| crystal | space group | functional | energy of formation [eV per atom] | lab value |
|---|---|---|---|---|
| La2Ni2GeP | P-6m2 | r²SCAN | -1.0 | - |
| KRbS | P42/mmc, No. 131 | GGA-PBEsol | -1.1 | - |
| CsYSTe | R3m, No. 160 | PET-MAD-S 1.6 (machine-learned potential) | -1.9 | - |
| Ta2V2CN | Pm, No. 6 | r²SCAN | -0.8 | - |
| YCuSeTe | R-3m, No. 166 | GAM | -0.7 | - |
| Ca2Si | Fm-3m | DFT-LDA | -0.5 | Ca2Si (Pnma): formation enthalpy -168 kJ/mol (powder, 298 K, Knudsen effusion mass spectrometry and microbalance) |
| CrCo5 | P-62m, No. 189 | SevenNet-l3i5 (machine-learned potential) | 0.0 | - |
| Sc2Si3Ge | R-3m, No. 166 | AM05 | -0.4 | - |